Mg3VO4 (Cmmm) by PBEsol+SOC -> largest on-site spin moment 2.369 Bohr magnetons, maximum on-site orbital magnetic moment (absolute value) 0.027 Bohr magnetons
VScF6 (#225) by r²SCAN+rVV10 -> largest on-site spin moment 1.645 Bohr magnetons
RuEu2H6 (#225), (110) surface, 5.2 Å thick layer by EV93 -> largest on-site spin moment 6.618 Bohr magnetons
TiNaCs2Br6 (#225), (110) surface, 11.5 Å thick layer by HSE06 -> largest on-site spin moment 0.916 Bohr magnetons
scheelite-type UGeO4 by PBEsol+SOC -> largest on-site spin moment 1.608 Bohr magnetons, maximum on-site orbital magnetic moment (absolute value) 2.177 Bohr magnetons
Fe3Mn (#194), (0001) surface, 9.7 Å thick layer by r2SCAN -> largest on-site spin moment 4.072 Bohr magnetons
MnMgLi2F6 (#146) by WC -> largest on-site spin moment 4.561 Bohr magnetons
RhMgSr2O6 (#87), (100) surface, 11.0 Å thick layer by HSE06 (remark: not the ground state) -> largest on-site spin moment 1.222 Bohr magnetons
Gd2Si2O7 (P21/c), (010) surface, 16.5 Å film by HSE06 -> largest on-site spin moment 6.928 Bohr magnetons
InVF3 (#12) by r2SCAN -> largest on-site spin moment 1.981 Bohr magnetons
MnMg2I6 (#162), two-dimensional crystal, 2 ML by LDA -> largest on-site spin moment 4.737 Bohr magnetons
Mn2CaNP, film with its surfaces parallel to the (100) planes, ~7 Å thick, indexed on the ordered crystal's axes, outermost Mn replaced by Fe by PBEsol -> largest on-site spin moment 0.836 Bohr magnetons
FeRuMg2O6 (#146) by PBEsol+SOC (remark: doubtful) -> largest on-site spin moment 3.533 Bohr magnetons, maximum on-site orbital magnetic moment (absolute value) 0.033 Bohr magnetons
Cr2Tl4F2ICl5 (#12) by HSE06 -> largest on-site spin moment 3.283 Bohr magnetons
MnCaF6 (#225), (001) surface, 12.1 Å thick layer by MS-B86bl -> largest on-site spin moment 2.706 Bohr magnetons
SrNi2ZnF8 (Cmmm), (010) surface, 10.5 Å film by r²SCAN+rVV10 -> largest on-site spin moment 1.757 Bohr magnetons
InSn2Br5 (Fmmm), Zn substituting for In, 1 in 4 by PBEsol -> largest on-site spin moment 0.362 Bohr magnetons
NiY2F8 (#12), (110) surface, 16.5 Å thick layer by HSE03 -> largest on-site spin moment 1.792 Bohr magnetons
Heusler SnPd2Dy, Ga-for-Sn substitution, substitution level 1/8 by r2SCAN -> largest on-site spin moment 4.820 Bohr magnetons
CeLi3Sb2 (#164), (10-10) surface, 11.8 Å thick layer by HSE06 -> largest on-site spin moment 0.993 Bohr magnetons
MgAg2MnO4 (P2/m) by PBEsol+SOC -> largest on-site spin moment 2.752 Bohr magnetons, maximum on-site orbital magnetic moment (absolute value) 0.019 Bohr magnetons
silver(I) dicyanamide (AgC2N3) (#62), Te-for-Ag substitution, substitution level 1/8 by PBEsol -> largest on-site spin moment 0.177 Bohr magnetons
TiRbSe2 (#15), (001) surface, 8.3 Å thick layer by r2SCAN -> largest on-site spin moment 0.841 Bohr magnetons
Li2MnSnSe4 (I-4) by PBEsol -> largest on-site spin moment 4.134 Bohr magnetons
neptunium(IV) chloride (NpCl4) (#141), (110) surface, 17.4 Å thick layer by PBEsol -> largest on-site spin moment 3.106 Bohr magnetons
SnHfSr2O6 (#14), Nb-for-Hf substitution, substitution level 1/4 by r2SCAN (remark: doubtful) -> largest on-site spin moment 0.542 Bohr magnetons
barium metatantalate (BaTa2O6) (#12), W-for-Ta substitution, substitution level 1/12 by HSE06 (remark: doubtful: two programs disagree under PBEsol) -> largest on-site spin moment 0.428 Bohr magnetons
PtMnS2O8 (#12) by r2SCAN -> largest on-site spin moment 4.616 Bohr magnetons
ReIn6O12 (#148) by r²SCAN+rVV10 -> largest on-site spin moment 0.523 Bohr magnetons
Bi2MnS4 (#2) by PBEsol (remark: not the ground state; doubtful: it relaxed to a cell whose proportions differ from the given one's by over 8%) -> largest on-site spin moment 4.226 Bohr magnetons
CrAsTe (#29) by HSE12 -> largest on-site spin moment 3.277 Bohr magnetons
RuLaBa2O6 (#148) by mTASK (remark: not the ground state) -> largest on-site spin moment 2.257 Bohr magnetons; vs measured: RuLaBa2O6 (P-1): ordered moment 1.96 μB (powder, for Ru, neutron diffraction)